Crystal; Symmetry; Case; Theory; Remark; Result; experimental value
HfPdSi; Pnma; -; PET-OMAD-S (machine-learned potential); -; formation enthalpy -1.02 eV atom⁻¹; -
H1 I1 Se1 Zr1; -; 2D sheet; HSEsol; -; theoretical minimum direct band gap 2.609 eV; -
orthorhombic Co1 Mo4 Ni1 Rh2; Pmm2, no. 25; 1 + 1 superlattice; rSCAN; doubtful: the average over energy may be far from the value at the Fermi level itself, and can even change the other way; electronic density of states near the Fermi level (within about 0.4 eV) 0.766 states/eV per atom; -
tetragonal Ag2 As1 Ba1 Sb1; I4mm, no. 107; 3 + 3 superlattice; r2SCAN; -; electronic density of states near the Fermi level (within about 0.4 eV) 0.314 states/eV per atom; -
monoclinic Ag1 Au1 Hf1 Hg1 Li2; Pm, no. 6; 1 + 1 superlattice; TM; doubtful: it includes the strain energy of another functional's geometry; formation enthalpy -0.12 eV atom⁻¹; -
orthorhombic Ag2 Hg1 Pd4 Zn1; Pmma, no. 51; 2 + 2 superlattice; PBEsol; -; volume per atom 15.5 Å3/atom; -
cubic Nb3 S1; Pm-3n, no. 223; -; HSE06; -; electronic density of states near the Fermi level (within about 0.4 eV) 0.426 states/eV per atom; -
tetragonal Au1 Ba1 Mg2 Zn1; I4mm, no. 107; -; HSEsol+SOC; -; theoretical bandgap 0.00 eV; -
monoclinic Cu1 In1 S1 Se1; Pm, no. 6; 2 + 2 superlattice; BEEF-vdW; -; compression modulus 54 GPa; -
orthorhombic BST50 (BaSrTi2O6); Pmm2, no. 25; 1 + 1 superlattice; rigid-ion Morse (force field); doubtful; volume per atom 12.4 Å3/atom; -
orthorhombic Ag1 Ga1 S1 Se1; Pmm2, no. 25; 1 + 1 superlattice; PBEsol; -; "Hill shear modulus 20.07 GPa; E_Hill 54.64 GPa; highest Gamma-point phonon wavenumber of the calculated cell 321.8 cm-1; polycrystalline Poisson's ratio ν (Hill average) 0.362; longitudinal acoustic velocity (polycrystalline average) 4.173 km s⁻¹; transverse wave speed c_T in a polycrystalline solid 1.943 km s⁻¹"; -
trigonal Al1 Au1 S2; P3m1, no. 156; -; PET-OMat-S (machine-learned potential); -; highest Gamma-point phonon wavenumber of the calculated cell 434.4 cm-1; -
MnCo3Ga2; Cmmm; -; PET-OMat-S (machine-learned potential); -; formation enthalpy -0.23 eV atom⁻¹; -
Ti3In; Pmmn; -; PBEsol; -; electronic density of states near the Fermi level (within about 0.4 eV) 1.113 states/eV per atom; -
TaCo4Cu; F-43m; -; r2SCAN; -; "optical reflectivity at a wavelength of 589 nm 57.71 %; refractive index at a wavelength of 589 nm 3.174; k (589 nm) 3.549; refractive index at a wavelength of 193 nm 1.081; k (193 nm) 2.303"; -
Eu2Ir3Pt; R-3m; -; r2SCAN; -; volume per atom 18.6 Å3/atom; -
Na2ZnFeF6; Amm2; 2 + 2 superlattice; WC; -; maximum spin magnetic moment on a single atom 3.643 Bohr magnetons; -
tetragonal Co1 Mn1 Ru4 Sb2; P4/mmm, no. 123; 1 + 1 superlattice; LDA; -; magnetization M 0.65 μB per atom; -
hexagonal Ge1 Hf2 Ru2 Si1; P-6m2, no. 187; 2 + 2 superlattice; PBEsol; -; electronic density of states near the Fermi level (within about 0.4 eV) 0.661 states/eV per atom; -
tetragonal Co1 Ga2 Mg1 Sr1; P4/mmm, no. 123; -; MACE-MPA-0 (machine-learned potential); -; volume per atom 21.3 Å3/atom; -
rutile germanium dioxide; P42/mnm, no. 136; -; HSE06; -; theoretical bandgap 3.85 eV; band gap = 4.6 eV (rutile, single crystal, spectroscopic ellipsometry)
monoclinic Br2 Cs1 F4 Hf1 Rb1; P2/m, no. 10; 2 + 2 superlattice; PBEsol; -; electron band mass 0.98 m_0; -
monoclinic Ag1 Al2 Br1 S3; Cm, no. 8; -; PBEsol; doubtful; hole effective mass (harmonic mean over directions) 1.294 m_0; -
VSe2H; -; sheet, two layers, turned 180°, Se over H; r2SCAN; -; IP 5.80 eV; -